First-principles data

1. In₄Al₄As₅PSb₂ (P1): SevenNet-l3i5+D3(BJ) (machine-learned potential) v_L (polycrystal) 4.329 km s⁻¹, speed of sound (shear waves, polycrystal) 2.192 km s⁻¹, Debye temperature (elastic) 245.0 K
2. Ti8AgPdZn2 (I4/mmm): PBEsol v_L (polycrystal) 5.687 km s⁻¹, speed of sound (shear waves, polycrystal) 2.942 km s⁻¹, Debye temperature (elastic) 390.0 K
3. W (Im-3m): PET-MAD-S 1.6 (machine-learned potential) v_L (polycrystal) 4.578 km s⁻¹, speed of sound (shear waves, polycrystal) 2.562 km s⁻¹, Debye temperature (elastic) 337.4 K; vs experiment: longitudinal speed of sound 5180 m/s (298 K, annealed), transverse speed of sound 2.89 km/s (polycrystal, 295 K), Debye temperature 312 K (298 K)
4. Au₃TaSe₂S₂ (Cmm2): PBEsol v_L (polycrystal) 2.859 km s⁻¹, speed of sound (shear waves, polycrystal) 1.570 km s⁻¹, Debye temperature (elastic) 175.8 K
5. calcium iron nitride (Ca₃FeN₃) (Cmcm): PBEsol v_L (polycrystal) 6.565 km s⁻¹, speed of sound (shear waves, polycrystal) 3.695 km s⁻¹, Debye temperature (elastic) 500.2 K
6. InGa₂Al₃Sb₂P₄ (P1): PET-OMAD-S+D3(BJ) (machine-learned potential) v_L (polycrystal) 5.235 km s⁻¹, speed of sound (shear waves, polycrystal) 2.855 km s⁻¹, Debye temperature (elastic) 334.0 K
7. Co-Pt-Pd compound CoPt₂Pd (R3̄m): PBEsol v_L (polycrystal) 4.806 km s⁻¹, speed of sound (shear waves, polycrystal) 2.465 km s⁻¹, Debye temperature (elastic) 341.3 K
8. Ti-V-Pt compound Ti₃V₃Pt₂ (R32): HSE06 v_L (polycrystal) 6.072 km s⁻¹, speed of sound (shear waves, polycrystal) 3.385 km s⁻¹, Debye temperature (elastic) 459.9 K
9. Ga₂In₆Sb₅PAs₂ (Cm): MACE-MPA-0+D3(BJ) (machine-learned potential) v_L (polycrystal) 3.701 km s⁻¹, speed of sound (shear waves, polycrystal) 1.874 km s⁻¹, Debye temperature (elastic) 200.1 K
10. lead metasilicate (Pm3̄m): MACE-MPA-0 (machine-learned potential) v_L (polycrystal) 5.238 km s⁻¹, speed of sound (shear waves, polycrystal) 2.820 km s⁻¹, Debye temperature (elastic) 425.1 K
11. Co-Ni compound CoNi₃ (P4/mmm): PBEsol v_L (polycrystal) 6.424 km s⁻¹, speed of sound (shear waves, polycrystal) 3.527 km s⁻¹, Debye temperature (elastic) 536.9 K
12. Al₃Ga₃P₅As (P1): PET-OMAD-S (machine-learned potential) v_L (polycrystal) 6.209 km s⁻¹, speed of sound (shear waves, polycrystal) 3.495 km s⁻¹, Debye temperature (elastic) 421.7 K